PtGe2 (Fm-3m), no spin by r²SCAN → volume 18.1 Å³ per atom; vs measured: PtGe2 (Pnnm): volume 17.39 Å³/atom (diffraction)
Cs2Au2CdBi2 (I4/mmm) by HSE06 → theoretical band gap 0.00 eV